Calculated properties

| Crystal | Space group | System | Method | Remark | Result | expt. |
|---|---|---|---|---|---|---|
| NbTaC2 | P4/mmm | - | PET-OMat-S (machine-learned potential) | - | C44 130.4 GPa; Hill-averaged Poisson ratio 0.266; longitudinal sound velocity vl (polycrystalline) 6.921 km/s; transverse wave speed cT in a polycrystalline solid 3.910 km/s; elastic Debye temperature θD 576.6 K | - |
| KYS2 | R-3m | under 2 GPa | GGA-PBE | - | ΔV/V0 -4.089 % | - |
| Fe3OF5 | C2/m | - | r²SCAN | - | maximum local spin moment 4.050 Bohr magnetons | - |
| In2GaAlSb4 | P-4m2 | - | r²SCAN | - | formation energy per atom -0.2 eV atom⁻¹ | - |
| SrMgHfZrO6 | Pmm2 | under 4 GPa | HSE06@PBE | - | calculated direct band gap 4.832 eV | - |
| YScInN3 | P3m1 | ε_biax = +1.6% in the (10-10) plane | r²SCAN | - | calculated bandgap 1.5 eV | - |
| CdZnS2 | P3m1 | -3% biaxial strain in the (11-20) plane | GGA-PBEsol | - | total energy per atom referenced to zero strain 13.05 meV per atom; mean in-plane stress σ∥ (positive = tensile) -2.908 GPa | - |
| ZrCuSn2 | P4/nmm | - | GGA-PBEsol | - | calculated bandgap 0.0 eV | - |
| MgZnSSe | R3m | - | PET-MAD-S 1.6 (machine-learned potential) | - | lowest optical-branch frequency at the BZ center (negative for an imaginary mode) 74.65 cm^-1 | - |
| WMoSe2Te2 | P3m1 | +1.5% biaxial strain in the (0001) plane | HSE06@PBE | - | calculated direct band gap 0.843 eV | - |
| FeBr2 | - | 2D form, +3% in-plane biaxial strain | LDA | - | WF 5.3 eV | - |
| Si3P4 | P31c | - | GGA-PBE | - | reciprocal of the direction-averaged inverse hole effective mass 1.462 m_e | - |
| BaSe | Fm-3m | with the lattice vectors of SrSe | HSE06+D3(BJ) | - | calculated direct band gap 2.683 eV | unstrained BaSe (NaCl type, Fm-3m): smallest direct gap 3.66 eV (single crystal, 2 K, direct gap at X point) |
| ScAlO3 | R-3 | - | LDA | - | average volume per atom 10 Å³/atom | ScAlO3 (Pnma): volume 9.30 Å³/atom (diffraction) |
| rock-salt InAs | Fm-3m | - | LDA | - | bulk modulus B 76 GPa | bulk modulus 40.6 GPa (6-coordinate, high-pressure phase) |
| GeS | - | sheet, +1.5% biaxial strain in its plane | GGA-PBEsol | without LO-TO splitting | highest optical phonon frequency at Γ 336 cm^-1 | - |
| Al4TeSe2S | P3m1 | on the lattice of Ga4TeSe2S | PBE+D3(BJ) | without LO-TO splitting | highest optical phonon frequency at Γ 460 cm^-1 | - |
| WMoSe4 | - | 2D form, +0.75% in-plane uniaxial strain perpendicular to the shortest lattice vector | HSE06@PBE | - | calculated direct band gap 2.076 eV | - |
| In2Al2As3P | Pm | - | r²SCAN | - | density 4.516 g cm⁻³; average nearest-neighbour interatomic distance 2.469 Å; length of lattice vector a 5.820 Å; unit-cell parameter b 4.116 Å; unit cell dimension c 8.278 Å; cell angle beta (conventional cell) 90.11 deg | - |
| LaFeO3 | Pm-3m | under 3 GPa | SCAN | - | calculated bandgap 0.0 eV | - |
| CoPtAsI | P3m1 | - | GGA-PBEsol | - | average volume per atom 18 Å³/atom | - |
| BeZn3Te4 | Cc | - | MACE-MPA-0 (machine-learned potential) | - | relative energy vs. the Cm ordering with 42% heteroatomic pairs -0.123 meV per atom | - |
| 3C-BaRuO3 | - | - | GGA-PBEsol | - | formation energy per atom -1.8 eV atom⁻¹ | - |
| CdSiMoO6 | P312 | - | GGA-PBEsol | - | formation energy per atom -2.1 eV atom⁻¹ | - |